Simulation summary

Compound & Space group & System & measured & Method & Result \\
\hline
Zn3N2 & Ia-3, no. 206 & - & density 6.4 g/cm³ (cubic, X-ray) & r2SCAN meta-GGA & density 6.49 g/cm³; energy above competing phases -23 meV/atom; cohesive energy 2.83 eV/atom \\
Cu13Ge2(11-2) & P-1, no. 2 & - & - & r2SCAN meta-GGA & surface energy 1.31 J/m2 \\
AgCuZnSnS4 & I-4 & - & - & r2SCAN+rVV10 & density 4.78 g/cm³; energy above competing phases 20 meV/atom; cohesive energy 3.61 eV/atom \\
C14 Ni3Ti2Si(10-12) & - & slab: large & - & r2SCAN meta-GGA & adsorption energy of O by r2SCAN -1.757 eV \\
brookite TiO2 & - & - & band gap 3.0 eV (brookite) & DD-r2SCANH & calculated band gap 4.09 eV \\
Cd2SiS4 & I-42m & - & - & r2SCAN meta-GGA & formation energy -0.80 eV/atom \\
Cu3AsS4 & I-42m & - & band gap 1.2 eV & HSE06 hybrid DFT & calculated least direct gap 0.88 eV; calculated band gap with spin-orbit coupling 0.71 eV \\
Zn2GeSiP4 & I-4, no. 82 & start: r²SCAN & - & GW (G₀W₀@r2SCAN) & calculated band gap 2.05 eV \\
BeAg2GeTe4 & I-4, no. 82 & - & - & r2SCAN+rVV10 & volume 28.2 Å³/atom \\
Sn3Ba(30-31) & P6_3/mmc, no. 194 & - & - & r2SCAN meta-GGA & work function 3.07 eV \\
Ti5GaSb2 & I4/mcm & - & - & r2SCAN meta-GGA & shear modulus 73 GPa; Young's modulus 185 GPa \\
Zn3AgSc4(01-18) & R-3m, no. 166 & - & - & r2SCAN meta-GGA & work function 3.87 eV \\